TiO<sub>2</sub>(B) (uniaxial strain ∥ [001]: +1.5%) was studied in DFT-HSE06, where its calculated electronic band gap equals 4.3 eV. When TiO2 (TiO2 (B), C2/m) is measured, the band gap is 3.0 eV (n-type).
Within DFT-PBEsol, Rb<sub>2</sub>PtO<sub>2</sub> (Immm) is found to have an electron effective mass of 1.56 m₀.
In<sub>3</sub>AlP<sub>4</sub> (I-42m) (same cell size and shape as In<sub>3</sub>AlAs<sub>4</sub>) was studied in DD-RSH-CAM, where its calculated direct band gap equals 1.218 eV. Experiment gives In3AlP4 (alloy, P63mc) a band gap of 2.05 eV (nanostructure, 300 K, cathodoluminescence).
Within DFT-PBEsol, NbLiCu4 (F-43m) (on the lattice of NbPdCu4) is found to have a room-temperature resistivity of 46 uOhm cm.
SiO<sub>2</sub> (C2) ((010) in-plane biaxial strain of -2.4%) was studied in DFT (LDA) (remark: without LO-TO splitting), where its highest Γ-point phonon frequency equals 1183 1/cm. Experimentally, unstrained SiO2 (P42/mnm) has a highest zone-centre phonon of 966.2 cm⁻¹ (Raman).
MgYZn<sub>2</sub>Al (I-4m2) was studied in PET-OMat-S (machine-learned potential), where its elastic stiffness coefficient c<sub>44</sub> equals 40.61 GPa, its Poisson's ratio (Hill) equals 0.368, its longitudinal sound speed in the polycrystalline material equals 4.436 km s⁻¹, its polycrystalline transverse sound velocity equals 2.029 km s⁻¹ and its θ<sub>D</sub> from elastic constants equals 251.4 K.
Cd<sub>3</sub>Zn<sub>2</sub>STe<sub>4</sub> (Cm) was studied in PBEsol+D3(BJ), where its electron effective mass equals 0.06 m₀.
V<sub>2</sub>TaNbN<sub>4</sub> (P3m1) was studied in DFT-r2SCAN, where its atomic volume equals 12 Å3/atom.
Li<sub>2</sub>MgSnSe<sub>4</sub> (P2/m) was studied in DFT-PBEsol, where its formation enthalpy equals -0.9 eV/atom.
GeSe (Cmcm) was studied in DFT (LDA) (remark: without LO-TO splitting), where its highest Γ-point phonon frequency equals 308 1/cm. In experiments on GeSe (gamma, hexagonal layered, P63mc), the highest zone-centre phonon is 269 cm⁻¹ (Raman spectroscopy).
SrCu2GaSn (Imm2) was studied in DFT-PBEsol, where its bulk modulus K equals 70 GPa.
BaZnGa<sub>2</sub>Mg (I-4m2) was studied in SevenNet-0 (machine-learned potential), where its Voigt–Reuss–Hill shear modulus equals 10.52 GPa, its E<sub>Hill</sub> equals 28.73 GPa, its elastic stiffness coefficient c<sub>11</sub> equals 51.62 GPa, its elastic stiffness coefficient c<sub>12</sub> equals 21.87 GPa, its elastic stiffness coefficient c<sub>13</sub> equals 31.27 GPa and its elastic stiffness coefficient c<sub>33</sub> equals 48.40 GPa.
Within PET-OMat-S (machine-learned potential), In3PAsSb (Cm) is found to have a lowest optical phonon frequency at Γ (imaginary shown as negative) of 46.80 1/cm, a mean κ<sub>lat</sub> (T = 300 K) of 10.72 W/mK and a κ<sub>l</sub>,avg (300 K, no isotope scattering) of 10.75 W/mK.
HfRuN (P4/nmm) was studied in LAK, where its near-Fermi-level density of states (DOS, window half-width ≈ 0.2 eV) equals 0.533 states/eV per atom.
MnCo (Pm-3m) (+1.2% biaxial strain in the (110) plane) was studied in DFT-HSE06, where its calculated electronic band gap equals 0.0 eV.
Within TM, ZrV<sub>3</sub>B<sub>8</sub> (P6/mmm) is found to have an atomic volume of 8 Å3/atom.
YZnPO (R-3m) (+6.75% [1-100]/[11-20] shear strain) was studied in r²SCAN+rVV10, where its strain energy equals 14.82 meV atom⁻¹ and its τ<sub>shear</sub> equals 4.306 GPa.
In<sub>6</sub>PSb<sub>5</sub> (C222) was studied in PET-MAD-S 1.6+D3(BJ) (machine-learned potential), where its lowest optical phonon frequency at Γ (imaginary shown as negative) equals 41.49 1/cm.
ZnTiO<sub>3</sub> (Cmc2<sub>1</sub>) (uniaxial strain ∥ [010]: +1.5%) was studied in DFT-PBEsol (remark: without LO-TO splitting), where its highest Γ-point phonon frequency equals 757 1/cm.
LaCu<sub>5</sub> (F-43m) was studied in PET-OMat-S (machine-learned potential), where its lowest optical phonon frequency at Γ (imaginary shown as negative) equals 77.43 1/cm.
Within DFT-r2SCAN, V5Pt3 (P-4m2) is found to have a calculated density of 12.48 g/cm^3, an average nearest-neighbor distance ⟨d<sub>NN</sub>⟩ of 2.455 Å, a lattice parameter a of 4.738 Å, a lattice constant c of 4.978 Å and a mean radius of the first coordination shell around the vanadium site of 2.454 Å.
Within DFT-PBEsol, V<sub>2</sub>NbCN<sub>2</sub> (Imm2) is found to have a formation enthalpy of -0.8 eV/atom.
Within DFT-PBEsol, Al<sub>5</sub>PAs<sub>4</sub> (I-4m2) is found to have an atomic volume of 22 Å3/atom.
Within DFT-PBEsol, LiAlGe (F-43m) is found to have a bulk modulus K of 60 GPa.